{"formula": "beta-GaSe", "case": "2D sheet, thickness of 4 layers", "xc": "HSE06@PBE", "calculated band gap [eV]": 1.9, "experimental value": "GaSe (P63/mmc): band gap = 3.5 eV (film, doped, 1 layer, 77 K, scanning tunnelling spectroscopy)"}
{"formula": "AlSb", "case": "(110) surface, 8.8 Å thick film", "xc": "LAK", "calculated band gap [eV]": 1.1, "experimental value": "bulk AlSb (zincblende, F-43m): band gap = 1.6 eV (0 K)"}
{"formula": "zinc-blende AlP", "xc": "HSE03", "calculated band gap [eV]": 2.1, "experimental value": "band gap = 2.5 eV (300 K)"}
{"formula": "D1a WNi4", "case": "(110) surface, 12.0 Å thick film", "xc": "PBE", "calculated band gap [eV]": 0.0}
{"formula": "C16 Zr2Ni", "case": "(101) surface, 10.2 Å thick film", "xc": "PBE", "calculated band gap [eV]": 0.0, "experimental value": "bulk Zr2Ni (I4/mcm): band gap = 0 eV (a metal, no gap)"}
{"formula": "PdPtTe4O10", "sg": "P-1", "xc": "HSE06", "calculated band gap [eV]": 2.0}
{"formula": "orthorhombic ZnSiN2", "sg": "Pna21", "xc": "HSE06@PBE", "calculated band gap [eV]": 5.0}
{"formula": "ordered Hg0.5Zn0.5S0.5Se0.5", "sg": "P3m1", "xc": "HSE06", "calculated band gap [eV]": 0.8}
{"formula": "B20 RuSi", "case": "(001) surface, 7.0 Å thick film", "xc": "PBEsol", "calculated band gap [eV]": 0.0, "experimental value": "bulk RuSi (P213): band gap = 0.31 eV (activated resistivity)"}
{"formula": "GeSi5", "sg": "Imm2", "case": "(010) surface, 11.6 Å thick hydrogen-passivated film", "xc": "PBEsol", "calculated band gap [eV]": 0.8}
{"formula": "Pb3S2Se", "sg": "P-3m1", "case": "(11-20) surface, 4.2 Å thick film", "xc": "HSE06", "calculated band gap [eV]": 2.3}
{"formula": "CaCl2", "sg": "Fm-3m", "xc": "LDA", "calculated band gap [eV]": 4.5, "experimental value": "CaCl2 (Pnnm): band gap = 10.5 eV (single crystal, XPS and quantum yield)"}